ordered Cs0.5Rb0.5CdF3 [Fm-3m], -2% uniaxial strain along [111] by PW91 → volume 18.4 Å³/atom
γ-TiCu by PET-OMat-S (machine-learned potential) → formation energy -0.15 eV/atom; vs experiment: formation enthalpy -22.2 kJ/mol (powder, calorimetry)
MgSnZn2O4 [Cm], +3% uniaxial strain along [001] by DFT-LDA → mean electron effective mass 0.22 m_e
TaNb3 [Pm-3n] by PW91 → volume 18.6 Å³/atom